Calculated properties

formula; space group; case; method; result; measured
Hf₂Sn₃S₄Se₆; P3m1, no. 156; -; PET-OMat-S+D3(BJ) (machine-learned potential); volume per atom 24.0 Å³/atom; -
V-Cu compound V₃Cu; Cmmm, no. 65; -; GGA-PBEsol; "isotropic aggregate VS 2.831 km/s; Debye temperature from elastic constants 408.8 K"; -
V-Pd compound V₄Pd; Fmmm, no. 69; -; GGA-PBEsol; volume per atom 13.3 Å³/atom; -
Sn₃Ge₃Se₅Te; P4mm, no. 99; -0.8% biaxial strain parallel to (001); PET-OMat-S (machine-learned potential); "energy difference ΔE with respect to the unstrained lattice 1.387 meV/atom; half-trace of the in-plane stress tensor (compression negative) -1.067 GPa"; -
Fe-Au-Ni compound Fe₂AuNi₄; Imm2, no. 44; -; BEEF-vdW; "N(E) within ~0.2 eV of EF 1.024 states/eV per atom; spin polarization near EF -69.65 %; max. atomic spin moment ms 2.703 μ_B"; -
LaInTeSe; Pm, no. 6; -; r²SCAN; ΔHf -1.44 eV per atom; -
1T-titanium disulfide; -; -; LDA; ΔHf -1.49 eV per atom; formation enthalpy -407 kJ/mol (powder, thermochemical tables of Kubaschewski et al.)
Ru-Co-Sn compound Ru₂CoSn; F-43m, no. 216; -; MS1; magnetization M 0.98 μB/atom; -